Simulation summary

[HSE06] BC2N [P3m1, no. 156]: calculated energy gap = 5.36 eV; vs measured: BC2N (phase not stated): band gap = 2.0 eV
[r²SCAN+U] MoTcF7 [Cmmm]: calculated energy gap = 1.60 eV
[HSE06] ZnAl2Te4 [Cmc21]: calculated energy gap = 2.31 eV
[HSE06] KSbF6 [P-31c]: calculated energy gap = 8.04 eV
[HSE06] BPO4 [C2221]: calculated energy gap = 8.91 eV
[HSE06] GaGe2Li [C2221, no. 20]: calculated energy gap = 0.48 eV
[r2SCAN] HO4Sr3V [Pmmm, no. 47]: calculated energy gap = 0.98 eV
[HSE06] O6Sr3Tm2 [R3, no. 146] (remark: 4f levels left out): calculated energy gap = 5.03 eV
[HSE06] AgCsO3Ti [C2/c, no. 15]: calculated energy gap = 3.19 eV
[DD-r²SCANH with spin-orbit coupling] OSeTi [Pmmn, no. 59]: calculated energy gap = 1.46 eV
[r2SCAN] Na4Li(CN)(CN2)2 [I4mm]: calculated energy gap = 3.56 eV
[r2SCAN] Ce2O27W9 [R-3, no. 148]: calculated energy gap = 0.00 eV
[evGW0] BOF [Pca21]: calculated energy gap = 13.63 eV
[r2SCAN] P3Tc [Pnma, no. 62]: calculated energy gap = 0.51 eV
[HSE06+D3] KS2Sb [Cc, no. 9]: calculated energy gap = 2.32 eV; vs measured: KS2Sb (C2/c): band gap = 1.67 eV (polycrystal, 300 K, database entry flagged as not calculated)
[HSE06] Cs2GaNaP2 [Ibam, no. 72]: calculated energy gap = 2.15 eV